DFT results

compound & space group & system & method & calculated electronic band gap [eV] & experiment \\
\hline
calcite-type AlBO3 & R-3c & start: r²SCAN & GW (G0W0 from r2SCAN) & 9.47 & - \\
Y$_2$ZrO$_5$ & Cmc2$_1$ & - & r²SCAN & 5.12 & - \\
Zr7NbO16 & P1 & - & HSE & 1.71 & - \\
LiLaTiO$_4$ & P4/nmm & - & HSE & 4.05 & - \\
LiZnPS$_4$ (lithium zinc thiophosphate) & I$\bar{4}$ & - & HSE & 3.85 & band gap = 3.38 eV (powder, optical gap) \\
Pb4Sb2Te7 & R-3m & - & r2SCAN+rVV10 & 0.58 & - \\
double perovskite La$_2$NiPtO$_6$ & - & - & r²SCAN & 1.82 & - \\
HfP4O12 & Pbcn & - & HSE & 7.18 & - \\
ordered Sr$_{0.8}$Ca$_{0.2}$O & R$\bar{3}$m & - & DD-RSH-CAM with spin-orbit coupling & 6.41 & - \\
AgZn$_2$InS$_4$ & I$\bar{4}$2m & - & DD-r2SCANH with spin-orbit coupling & 2.58 & Ag0.5In0.5ZnS2 (alloy): optical gap = 1.95 eV (solid solution of ZnS and AgInS2) \\
Pb8Zr7VO24 & Pm-3m & - & r2SCANh & 2.03 & - \\
AgZn$_2$AlO$_4$ & I$\bar{4}$2m & - & HSE & 1.92 & - \\
InNbO$_3$ & R$\bar{3}$ & - & HSE & 1.10 & - \\
ScAlN2 & Pmc21 & - & DD-RSH-CAM & 4.70 & - \\
Ca$_2$MgBi$_2$ & Cmc2$_1$ & - & r2SCAN+rVV10 & 0.60 & - \\
TlB$_{15}$As$_8$P$_8$ & C2 & - & r2SCANh & 1.00 & - \\